First-principles data

According to PBE, a carbon-for-phosphorus substitution (C_P) in indium monophosphide [I-4m2] (1-in-16 doping, with -1.5% equibiaxial strain parallel to (001)) has a unit-cell parameter a of 4.147 angstrom, a lattice constant c of 5.941 angstrom, an average nearest-neighbor distance at the 4-coordinate dopant site of 2.231 angstrom and a per-atom volume change ΔV/V_0 of -1.859 %. As measured, Nb2AlC (P63/mmc) has a = 3.107, c = 13.888 Å (X-ray diffraction) and a density of 6.44 g/cm³ (ceramic). According to PBEsol, Nb2AlC MAX phase [P63/mmc] has a unit-cell parameter a of 3.087 angstrom, a lattice constant c of 13.84 angstrom, a volumetric mass density of 6.537 g/cm³, a mean nearest-neighbor separation of 2.338 angstrom and a minimum nearest-neighbour distance of 2.166 angstrom. According to PBEsol, a (110) film of NaBi (about 12 Å thick ({100} on the underlying cubic axes)) has a unit-cell parameter a of 4.789 angstrom, a b-axis lattice constant of 4.844 angstrom, a mean nearest-neighbor separation of 3.328 angstrom and a thickness between the outermost atoms of 10.26 angstrom. Experiment gives Ge (Fd-3m) a = 5.66 Å (diamond, 300 K). According to PBEsol, germanium has a unit-cell parameter a of 5.687 angstrom. As measured, K2Sn2O3 (R-3m) has a = 6.001, c = 14.327 Å (single crystal, single-crystal X-ray diffraction) and a density of 3.98 g/cm³ (rhombohedral). According to PBE, rhombohedral K2Sn2O3 has a unit-cell parameter a of 6.141 angstrom, a lattice constant c of 14.44 angstrom, a volumetric mass density of 3.841 g/cm³, a mean nearest-neighbor separation of 2.345 angstrom and a mean interatomic distance between potassium and its 6 nearest neighbouring atoms of 3.030 angstrom. Experimentally, ZrN (Fm-3m) has a = 4.585 Å (rocksalt, diffraction) and a density of 7.3 g/cm³ (B1, X-ray). At the PBEsol level, rock-salt zirconium(III) nitride shows a unit-cell parameter a of 4.551 angstrom, a volumetric mass density of 7.413 g/cm³, a mean nearest-neighbor separation of 2.276 angstrom and a mean interatomic distance between nitrogen and its 6 nearest neighbouring atoms of 2.276 angstrom. At the PBEsol level, Ga5As4Bi [Cm] shows a unit-cell parameter a of 7.092 angstrom, a b-axis lattice constant of 20.50 angstrom and a lattice constant c of 4.081 angstrom. At the rev-vdW-DF2 level, a phosphorus-for-tellurium substitution (P_Te) (next to 3 Sc) in Sc2Ge2Te5 [P-3m1] (1/20 substitution) shows a unit-cell parameter a of 4.149 angstrom, an average nearest-neighbor distance at the 3-coordinate dopant site of 2.495 angstrom and a per-atom volume change ΔV/V_0 of -1.389 %. According to PBE, ordered ZnS0.5Se0.5 [P3m1] has a unit-cell parameter a of 3.946 angstrom and a lattice constant c of 19.38 angstrom. According to PBE, PbSiGe2 [Pmn21] has a unit-cell parameter a of 4.193 angstrom, a b-axis lattice constant of 8.522 angstrom and a lattice constant c of 6.048 angstrom. In experiments on GeSe (Pnma), a = 10.84 Å (orthorhombic layered alpha phase, powder, Pnma setting, X-ray diffraction reference card, on the paper's own axes) and the density is 5.6 g/cm³. According to rev-vdW-DF2, alpha-GeSe [Pnma] has a unit-cell parameter a of 11.08 angstrom, a b-axis lattice constant of 3.898 angstrom, a lattice constant c of 4.371 angstrom, a volumetric mass density of 5.334 g/cm³, a mean nearest-neighbor separation of 2.583 angstrom and an average spacing between adjacent layers of 5.540 angstrom. At the PBEsol level, zinc-blende tin monocarbide shows a unit-cell parameter a of 5.032 angstrom. At the PBEsol level, the strontium gallium aluminum germanide Sr2GaAl2Ge [Pmm2] shows a unit-cell parameter a of 4.348 angstrom, a b-axis lattice constant of 4.703 angstrom and a lattice constant c of 7.509 angstrom. At the PBE level, ordered Al0.875Ga0.125P0.5As0.5 [Pmm2] shows a unit-cell parameter a of 7.948 angstrom, a b-axis lattice constant of 7.949 angstrom and a lattice constant c of 5.613 angstrom. At the PBEsol level, the magnesium zinc tin oxide MgZnSnO4 [Imma] shows a unit-cell parameter a of 6.082 angstrom, a b-axis lattice constant of 6.109 angstrom and a lattice constant c of 8.611 angstrom. According to PBE, the indium aluminum nitride InAl2N3 [Cm] has a unit-cell parameter a of 12.08 angstrom, a b-axis lattice constant of 3.255 angstrom and a lattice constant c of 7.724 angstrom. At the PBE level, a selenium-for-nitrogen substitution (Se_N) (next to 3 In and 3 Sc) in yttrium scandium indium nitride YSc2In2N5 [Cm] (1/15 substitution) shows a unit-cell parameter a of 11.10 angstrom, a b-axis lattice constant of 3.356 angstrom, a lattice constant c of 8.222 angstrom, an average nearest-neighbor distance at the 6-coordinate dopant site of 2.600 angstrom and a per-atom volume change ΔV/V_0 of 4.913 %. At the PBE level, a tellurium-for-antimony substitution (Te_Sb) in ordered GaP0.5Sb0.5 [P3m1] (1/9 substitution) shows a unit-cell parameter a of 4.148 angstrom, a lattice constant c of 6.829 angstrom, an average nearest-neighbor distance at the 4-coordinate dopant site of 2.729 angstrom and a per-atom volume change ΔV/V_0 of 0.759 %. According to PBE, the titanium tantalum vanadium silicide Ti2TaVSi4 [Pmm2] has a unit-cell parameter a of 3.522 angstrom, a b-axis lattice constant of 7.474 angstrom and a lattice constant c of 4.436 angstrom. According to PBE, I substituting for S (site 1 of 2) in Cd3SSeTe [P3m1] (25% I) has a unit-cell parameter a of 4.471 angstrom, a lattice constant c of 22.24 angstrom, an average nearest-neighbor distance at the 4-coordinate dopant site of 3.110 angstrom and a per-atom volume change ΔV/V_0 of 4.909 %. At the PBE level, LiAg3Cl4 [C2/m] shows a unit-cell parameter a of 12.97 angstrom, a b-axis lattice constant of 3.879 angstrom, a lattice constant c of 6.804 angstrom, a volumetric mass density of 4.653 g/cm³, a mean nearest-neighbor separation of 2.708 angstrom and a cell angle beta (conventional cell) of 100.1 °. At the PBEsol level, a phosphorus-for-arsenic substitution (P_As) in ordered Rh2Sb0.5As0.5 [R-3m] (P doping level: 25%) shows a unit-cell parameter a of 4.100 angstrom, a lattice constant c of 20.14 angstrom, an average nearest-neighbor distance at the 8-coordinate dopant site of 2.409 angstrom and a per-atom volume change ΔV/V_0 of -1.120 %. Experimentally, CuInTe2 (I-42d) has a = 6.17 Å (chalcopyrite, 300 K) and a density of 6.02 g/cm³ (chalcopyrite). According to r2SCAN, CuInTe2 [I-42d] has a unit-cell parameter a of 6.233 angstrom, a lattice constant c of 12.48 angstrom, a volumetric mass density of 5.938 g/cm³, a mean nearest-neighbor separation of 2.645 angstrom and a minimum nearest-neighbour distance of 2.585 angstrom. According to rev-vdW-DF2, an iodine-for-tellurium substitution (I_Te) (next to 3 Ge and 3 Sb) in Ge2SbAsTe5 [P3m1] (I doping level: 20%) has a unit-cell parameter a of 4.293 angstrom, a lattice constant c of 17.10 angstrom, an average nearest-neighbor distance at the 6-coordinate dopant site of 3.331 angstrom and a per-atom volume change ΔV/V_0 of 5.143 %.